Compound	Symmetry	System	Functional	Remark	Result	experiment
BaZnIn	Pnma	spin-orbit: if heavy	anisotropic Eliashberg theory in r2SCAN	-	T_c (anisotropic Eliashberg, r2SCAN, any SOC correction included) 3.3 K	-
tetragonal CaGe₂Ru₂	#139	-	r²SCAN	-	λ × mean-squared phonon energy from r2SCAN (SOC correction included, if any) 78 meV²; α²F-weighted log-average phonon energy from r2SCAN, including any correction for SOC 15.8 meV; thermodynamic critical magnetic field at 0 K 0 mT	-
Ba3Ti3O8	Cmcm	-	r²SCAN	-	volume 14.4 A^3/atom	-
rhombohedral GaNdTe₂	#166	temperature: 300	Boltzmann equation in r2SCAN+rVV10	without scattering by electrons	orientation-averaged phonon thermal conductivity at 300 K from r²SCAN Boltzmann transport calculations 1.27 W m⁻¹ K⁻¹; lattice thermal conductivity along the least conductive direction at 300 K (dispersion-corrected r2SCAN) 1.11 W m⁻¹ K⁻¹; r2SCAN+rVV10 anisotropy ratio (max/min) of the lattice thermal conductivity at 300 K 1.22	-
(0001)-oriented trigonal Bi₃S₂Te surface	#164	-	r2SCAN+rVV10	-	surface energy per unit area 0.15 J/m^2	-
Ga2As2Te5	C2/m	-	r2SCAN+rVV10	-	calculated density 6.05 g/cm³; signed distance to the hull of all other phases (positive above) 102 meV per atom; cohesive energy 2.85 eV/atom	-
rhombohedral BiGeTe₃	#148	temperature: 600, bands: hse06, carriers: electrons, doping: 19	r2SCAN's bands fitted to HSE06's (with spin-orbit coupling)	-	bandgap of the input band structure (HSE06 with SOC) 0.16 eV	-
LiVAs	P4/nmm	-	r²SCAN	-	net magnetic moment μ 0.00 μ_B/atom	-
(331)-oriented pyrochlore indium digermanate surface	-	-	r²SCAN	may be polar	surface energy per unit area 1.61 J/m^2	-
rhombohedral CuLiO₆V₂	#146	temperature: 300, bands: hse06, carriers: electrons, doping: 19	perturbation theory (r2SCAN+U)	-	ε_inf specified in the AMSET settings 8.9	-
monoclinic Br₂ClINb	#12	-	Boltzmann equation in r2SCAN+rVV10	-	off-diagonal share of the lattice thermal conductivity at 300 K from r2SCAN Boltzmann transport 5.79 %; lattice thermal conductivity anisotropy ratio κ_max/κ_min at 300 K (BTE, r2SCAN) 5.59; lattice thermal conductivity along the least conductive direction at 300 K (BTE, r2SCAN) 0.61 W m⁻¹ K⁻¹; mean relative phonon linewidth at 300 K (BTE, r2SCAN) 2.32 %; mean phonon thermal conductivity κ_ph at 300 K calculated using r2SCAN with van der Waals corrections 1.56 W m⁻¹ K⁻¹	-
cubic Mo₆SiZn	#200	-	r²SCAN	-	K_0 252 GPa	-
tetragonal neodymium orthoarsenate	#88	-	DD-r2SCANH	4f levels left out	calculated bandgap energy 7.59 eV	-
tetragonal In₃Ru	#136	-	HSE06	-	calculated bandgap energy 0.56 eV	-
ZnGa2O4	Fd-3m	temperature: 300	Boltzmann equation in PET-MAD, on a structure that the potential relaxed and DFT didn't	-	relative coherence contribution to the lattice thermal conductivity at 300 K (BTE, machine-learned potential) 3.50 %; proportion of heat-carrying phonon scattering due to 4-phonon interactions at 300 K (Peierls-Boltzmann equation, machine-learning force field) 3.3 %; MLIP-BTE mean free path Λ_50 at 50% thermal conductivity accumulation at 300 K 117.7 nm; κ_lat (a axis, 300 K, MLIP-BTE) 21.06 W m⁻¹ K⁻¹; lattice thermal conductivity along the b axis at 300 K from the Boltzmann transport equation with a machine-learning potential 21.06 W m⁻¹ K⁻¹; MLIP-based BTE lattice thermal conductivity along c at 300 K 21.06 W m⁻¹ K⁻¹	thermal conductivity = 19.46 W/(m K) (polycrystal, 295 K), thermal conductivity = 22.1 W/(m K) (spinel, single crystal, 298 K)
CaY2Te4	P2/m	-	r²SCAN	-	largest eigenvalue of κ_lat (r2SCAN, phonon BTE, T = 300 K) 4.20 W m⁻¹ K⁻¹	-
β-distrontium silicate	#14	-	HSE06	-	net magnetic moment μ 0.00 μ_B/atom	-
Al2TeO6	P42/mnm	-	HSE06	-	calculated bandgap energy 4.41 eV	-
trigonal Pd₂Te₃Tl	#164	-	r2SCAN+rVV10	-	thermal-conductivity-weighted median phonon mean free path at 300 K from r2SCAN BTE calculations 34.5 nm; relative weight of four-phonon processes in the scattering of heat-conducting phonons at 300 K (r2SCAN Boltzmann transport) 11.4 %	-
Ni2In-type GaMnNi	-	-	r²SCAN	-	calculated density 7.83 g/cm³; signed distance to the hull of all other phases (positive above) -29 meV per atom; cohesive energy 3.94 eV/atom; density of states at the Fermi level 0.39 per eV per atom	-
trigonal BaMg₂P₂	#164	-	HSE06	-	calculated smallest valence-to-conduction band separation at the same k-point 2.49 eV	-
monoclinic yttrium oxytungstate	-	-	HSE06	-	volume 12.4 A^3/atom	Y2WO6 (P212121): volume = 13.01 Å³/atom (diffraction)
wurtzite-derived zinc silicon nitride	-	-	r²SCAN	-	electronic part of the relative permittivity at the r²SCAN level 4.79	-
tetragonal OSc₂	#141	-	r2SCAN, with independent particles	-	extinction coefficient κ of the film at a wavelength of 365 nm 1.86; optical constant n of the film at a wavelength of 365 nm 1.83	-
hexagonal B₂LaRh₃	#191	spin-orbit: if heavy	isotropic Eliashberg theory in r2SCAN	-	T_c (iso. Eliashberg, r2SCAN, incl. any SOC correction) 6.1 K	-
wurtz-stannite AgCd₂GaS₄	-	-	r²SCAN	-	lattice thermal conductivity along the a axis at 300 K from the Boltzmann transport equation with r2SCAN 2.05 W m⁻¹ K⁻¹; lattice thermal conductivity along the b axis at 300 K (BTE, r2SCAN) 1.85 W m⁻¹ K⁻¹; κ_L along c at 300 K (r2SCAN-BTE) 2.06 W m⁻¹ K⁻¹; thermal-conductivity-weighted median phonon mean free path at 300 K from r2SCAN BTE calculations 89.7 nm; isotopically pure average lattice thermal conductivity at 300 K (r2SCAN, BTE) 2.00 W m⁻¹ K⁻¹; relative weight of four-phonon processes in the scattering of heat-conducting phonons at 300 K (r2SCAN Boltzmann transport) 23.4 %	-
Nd6TbSe8	Fm-3m	-	r²SCAN	-	formation energy -2.16 eV/atom	-
orthorhombic O₅Sc₂Ti	#36	-	a learned potential, at 300 K with vibrations, on a structure that the potential relaxed and DFT didn't	-	MLIP atomic volume at 300 K with phonon contributions 12.49 A^3/atom	-
Li3PrS3	R-3	-	r²SCAN	-	volume 20.9 A^3/atom	-
monoclinic BeHg₂Te₃	#9	temperature: 300	r2SCAN+rVV10	-	κ_L along c at 300 K (r2SCAN-BTE) 0.64 W m⁻¹ K⁻¹; increase in lattice thermal conductivity on isotopic purification at 300 K (dispersion-corrected r2SCAN) 0.2 %	-
orthorhombic HgSSn	#31	-	HSE06	-	calculated bandgap energy 1.20 eV	-
orthorhombic ScSe₅	#63	-	LDA	-	calculated density 5.07 g/cm³; signed distance to the hull of all other phases (positive above) 88 meV per atom; density of states at the Fermi level 0.24 per eV per atom	-